DFT results

crystal	symmetry	theory	remark	result	lab value
1T-vanadium(II) chloride	-	B3LYP	it relaxed far from the starting structure	unit-cell edge length a 3.686 angstrom; c lattice constant 9.674 angstrom	a = 3.6 Å
Ir3La	No. 166	BEEF-vdW	-	unit-cell edge length a 5.432 angstrom; c lattice constant 26.799 angstrom	a = 5.32, c = 26.34 Å (rhombohedral PuNi3 type, hexagonal setting, diffraction)
rock-salt hafnium nitride	-	revTPSS	-	unit-cell edge length a 4.522 angstrom	a = 4.54 Å (rock-salt)
Ag2RbSbS4	No. 154	r2SCAN+D3	-	unit-cell edge length a 6.617 angstrom; c lattice constant 16.616 angstrom	a = 6.63, c = 16.7 Å (crystal structure determination)